Simulation summary

* LTO La2NiO4: PBEsol+U largest on-site spin moment 1.760 μ_B [lab value: ordered moment = 1.7 μB (for Ni, roughly, by neutron diffraction)]
* Ba2PdSn3 (Fmmm), neutral Ba vacancy (next to 4 Pd and 8 Sn), 24-atom cell, from the pure elements: vdW-DF2 (remark: doubtful: it includes the strain energy of another functional's geometry) formation energy E_f 2.70 eV
* HfNb2P (Cmcm), (010) surface, 14.7 Å film: TM (remark: doubtful: it includes the strain energy of another functional's geometry) γ_surf 2.68 J/m2
* Ca2Pd9Bi (P4/mmm), neutral Pd vacancy (site 3 of 4), 24-atom cell: PBEsol N(E) within ~0.4 eV of EF 0.597 states/eV per atom
* Cl6Cs2CuPd (I4/mmm), point defect Cs_{i}[0], 30-atom supercell, referenced to the pure elements: optPBE-vdW (remark: doubtful: it includes the strain energy of another functional's geometry) formation energy E_f 0.79 eV
* Au2MgSn (P4/mmm), point defect Mg_{Sn}[0], supercell size: 32 atoms: LDA N(E) within ~0.4 eV of EF 0.317 states/eV per atom
* Co3Sn4 (R-3m), point defect V_{Sn}[0] (6-fold site), supercell size: 28 atoms: r2SCAN avg. 1NN radial relaxation around the defect (+ outward, − inward) -0.022 Å, maximum host-atom displacement Δr_max 0.083 Å
* BaVAsO6 (P312), (11-20) surface, 10.0 Å film: HISS electron affinity χ 4.48 eV
* O6PtRa2Sc (Fm-3m), point defect V_{O}[0], 40-atom supercell, referenced to the pure elements: LDA (remark: doubtful: it includes the strain energy of another functional's geometry) formation energy E_f 3.12 eV
* GaPd14V (P4/mmm), point defect Ga_{Pd}[0] (site 5 of 5), 32-atom supercell, referenced to the pure elements: PET-OMAD-S (machine-learned potential) formation energy E_f -1.59 eV
* InNOZn (Pmc2_1), point defect V_{In}[0], supercell size: 32 atoms: HISS theoretical largest energy gap near the Fermi level 1.355 eV, theoretical energy separation between the highest filled and lowest empty states 0.376 eV, total spin moment per cell 3 μ_B, largest on-site spin moment 0.794 μ_B
* SrCaSn, (110) film, about 11 Å thick, with Pb for the outermost Ca: PBEsol electron affinity χ 3.56 eV
* Ge3Sc5 (P6_3/mcm), point defect Ta_{Ge}, 1-in-12 replacement: PBEsol N(E) within ~0.4 eV of EF 0.742 states/eV per atom
* Rh5Sn7 (I4mm): rev-vdW-DF2 N(E) within ~0.4 eV of EF 0.441 states/eV per atom
* Ca3Cu4 (R-3), point defect Au_{Cu} (site 1 of 3), 1-in-16 replacement: PBEsol length of lattice vector a 13.60 Å, c lattice constant 5.339 Å, average of the 8 shortest interatomic distances from the doping site 2.860 Å, volumetric strain based on volume per atom 0.997 %
* BiFeO4 (Cmmm), point defect H_{i}[0], 24-atom supercell, referenced to the pure elements: r2SCAN formation energy E_f -1.19 eV
* Ga2Se2Te (I4_1md), point defect Ge_{Se}, 1-in-16 replacement: r2SCAN+SOC (remark: doubtful: it includes the strain energy of another functional's geometry) ΔE_sub 2.39 eV
* Al3As2Sb (P1), point defect V_{Al}[0] (site 5 of 6), supercell size: 24 atoms: PBEsol avg. 1NN radial relaxation around the defect (+ outward, − inward) -0.120 Å, maximum host-atom displacement Δr_max 0.241 Å
* YRe4Si2 (P42/mnm), (001) surface, 6.2 Å film: HSE12s N(E) within ~0.2 eV of EF 0.578 states/eV per atom
* CoPt2Rh (R-3m), (11-20) slab, 8.1 Å thick film: r2SCAN (remark: doubtful) electron work function 4.80 eV
* Au2Bi2InSb, (11-20) film, approximately 9 Å thick, indexed in the ordered unit cell, with Sn on the outermost In sites: PBEsol average distance from each atom to its closest neighbor 2.814 Å, vertical distance between the top and bottom atoms 7.327 Å, substituent–host nearest-neighbor distance in the film 2.750 Å
* NiPt2Si4 (R-3m), (11-20) slab, 9.4 Å thick film: PBEsol theoretical band gap 0.00 eV
* Pt10CuAg (Cm): EAM (force field) G_Hill 63.63 GPa, Young's modulus (Voigt–Reuss–Hill average) 176.0 GPa, highest Gamma-point phonon wavenumber of the calculated cell 209.2 1/cm, ΔE_mix vs. Amm2 Pt5Cu and Amm2 Pt5Ag 4.645 meV per atom, isotropic Poisson ratio (VRH) 0.383, vL (polycrystal) 4.125 km s⁻¹
* Mg3Pd2PtZn3 (P-62m), point defect Cd_{Zn}, 1-in-9 replacement: PET-OMat-S (machine-learned potential) ΔE_sub 0.15 eV